Crystal & Space group & Case & Theory & Remark & Result & measured \\
\hline
Nb$_2$Mo$_3$ intermetallic & C2/m & - & DFT (LDA) & - & density of electronic states g(E) within roughly 0.2 eV on either side of the Fermi level 0.555 states/eV per atom & - \\
LuGa$_3$ intermetallic & Pm$\bar{3}$m & (111) facet, film 4.9 angstroms in thickness & DFT-PBE & - & work function Φ 3.51 eV & - \\
indium aluminum oxide InAlO$_3$ & C2/m & - & SevenNet-l3i5 (machine-learned potential) & - & G$_{Hill}$ 61.32 GPa; Hill-averaged Young's modulus 160.4 GPa & - \\
WTaSe$_2$Te$_2$ & P3m1 & Sb substituting for Se (next to 3 W), 1 in every 8 substituted & DFT (LDA) & doubtful: it includes the strain energy of another functional's geometry & ΔE$_{sub}$ 1.72 eV & - \\
RbSrCl₃ & P4/mbm, #127 & - & DFT-PBE & - & average volume per atom 35.1 Å^3/atom & - \\
GaAlAsP & I2$_1$2$_1$2$_1$ & - & DFT (LDA) & - & maximum zone-centre phonon frequency ω$_{max}$ of the modelled cell 436.1 1/cm; GaAlP$_2$–GaAlAs$_2$ mixing energy (P$\bar{4}$m2 endmembers as reference) 2.673 meV/atom & - \\
B2 rubidium chloride & - & (110) facet, film 8.2 angstroms in thickness & PBE+D3(BJ) & - & CBM depth below vacuum 1.22 eV & RbCl (Fm-3m): electron affinity = 0.5 eV (film, photoelectric yield with synchrotron radiation) \\
hafnium titanate & I$\bar{4}$m2 & (100) facet, film 5.8 angstroms in thickness & HSE03 & doubtful: the cells may differ in a second way, such as a distortion that only some of them made, so their differences needn't come from the stated change & CBM depth below vacuum 3.70 eV & - \\